Calculations on Cu3TeS3Cl in R3m (+1% biaxial strain in the (11-20) plane, other dimensions held) with PW91 (remark: doubtful) yield a harmonic mean of the directional hole effective masses of 0.971 m_e. Calculations on La2LuAlO6 in C2/m, #12 (-1.6% [001] uniaxial strain) with TPSS yield a harmonic mean of the directional hole effective masses of 1.381 m_e. With SCAN, we obtain for GeSiO4 in F-43m, #216 (remark: doubtful) a harmonic mean of the directional hole effective masses of 1.700 m_e. When WS2 (single-layer 2H, P63/mmc) is measured, the hole mass is 0.45 m_e (monolayer, doped, 85 K, ARPES). With optB88-vdW, we obtain for hexagonal tungsten disulfide (under biaxial strain of +1.5% in the (0001) plane) a harmonic mean of the directional hole effective masses of 0.633 m_e, a strain energy per atom of 7.400 meV per atom and an average of the two in-plane principal stresses (tension taken as positive) of 4.147 GPa. With revTPSS, we obtain for MgPb3O4 in P4mm, #99 a harmonic mean of the directional hole effective masses of 1.853 m_e. With DFT-LDA, we obtain for lanthanum aluminate in R-3, #148 (remark: doubtful) a harmonic mean of the directional hole effective masses of 1.833 m_e. In the lab, GaSe (P63mc) shows a hole mass of 1.33 m_e (film, 2 layers, in the basal plane, room-temperature ARPES). With r²SCAN+D3(BJ), we obtain for δ-GaSe in P63mc a harmonic mean of the directional hole effective masses of 0.308 m_e. With DFT (PBE), we obtain for MgSn5O6 in Cm a harmonic mean of the directional hole effective masses of 0.790 m_e. With DFT (PBEsol), we obtain for Cd4Mg3ZnTe8 in I-4m2, #119 a harmonic mean of the directional hole effective masses of 0.237 m_e. With DFT (PBEsol), we obtain for Ba3AlAs3 in Cmce, #64 a harmonic mean of the directional hole effective masses of 0.755 m_e. Calculations on beta-bismuth arsenate (+2% (001) biaxial strain, out-of-plane dimension fixed) with DFT (PBE) yield a harmonic mean of the directional hole effective masses of 1.155 m_e, a strain energy per atom of 9.071 meV per atom and an average of the two in-plane principal stresses (tension taken as positive) of 5.693 GPa. Calculations on HfZrTi2O8 in Pmmm, #47 (under biaxial strain of +1% in the (001) plane) with DFT (PBE) yield a harmonic mean of the directional hole effective masses of 2.468 m_e, a strain energy per atom of 3.881 meV per atom and an average of the two in-plane principal stresses (tension taken as positive) of 5.123 GPa. With DFT (PBEsol), we obtain for CaCo2HfO6 in R32 (remark: doubtful: the gap is so narrow that the bands may be inverted) a harmonic mean of the directional hole effective masses of 1.940 m_e. Calculations on MgLaScO4 in I4mm, #107 with mBJ (remark: doubtful) yield a harmonic mean of the directional hole effective masses of 2.622 m_e. With r²SCAN+D4, we obtain for In4Se3S in P3m1 a harmonic mean of the directional hole effective masses of 0.265 m_e. Calculations on Sn2PtS5Se in Cm, #8 with PBE+D3(BJ) yield a harmonic mean of the directional hole effective masses of 0.464 m_e. With DFT (PBE), we obtain for Hf2Si3C5 in R3m a harmonic mean of the directional hole effective masses of 0.433 m_e, an elastic tensor component C11 of 303.1 GPa, an elastic tensor component C12 of 97.37 GPa, an elastic tensor component C13 of 97.38 GPa and an elastic tensor component C33 of 357.2 GPa. With rev-vdW-DF2, we obtain for InAlP2 in P3m1, #156 a harmonic mean of the directional hole effective masses of 0.292 m_e. As measured, unstrained SrO (cubic, Fm-3m) has a shear modulus of 59 GPa (polycrystal, 293 K) and a Young's modulus of 143 GPa (polycrystal, 293 K, isotropic average from single-crystal data). With PBE+D3, we obtain for strontium oxide in Fm-3m, #225 (at the lattice parameters of BaO) a harmonic mean of the directional hole effective masses of 0.867 m_e, a GH of 25.90 GPa, a Young's modulus (Voigt–Reuss–Hill average) of 58.44 GPa, an elastic tensor component C11 of 38.54 GPa and an elastic tensor component C12 of 20.04 GPa. Calculations on YScSi2O7 in C2, #5 (+3.6% (001) biaxial strain, out-of-plane dimension fixed) with r²SCAN+D3(BJ)-ATM yield a harmonic mean of the directional hole effective masses of 2.212 m_e. With DFT (PBE), we obtain for an isolated sheet of indium monotelluride a harmonic mean of the directional hole effective masses of 0.827 m_e and an average in-plane Young's modulus Y2D of 18.62 N/m. With vdW-DF-cx, we obtain for GeSi3O8 in Pmmm, #47 (under biaxial strain of +2.4% in the (001) plane) a harmonic mean of the directional hole effective masses of 1.256 m_e, a strain energy per atom of 21.75 meV per atom and an average of the two in-plane principal stresses (tension taken as positive) of 16.40 GPa. Calculations on SrPbTi2O6 in P4/mmm, #123 (under biaxial strain of +1.5% in the (001) plane) with revTPSS (remark: doubtful) yield a harmonic mean of the directional hole effective masses of 1.607 m_e. With DFT-LDA, we obtain for NaBaZrBiO6 in F-43m (+2.4% biaxial strain in the (001) plane) (remark: doubtful) a harmonic mean of the directional hole effective masses of 1.437 m_e.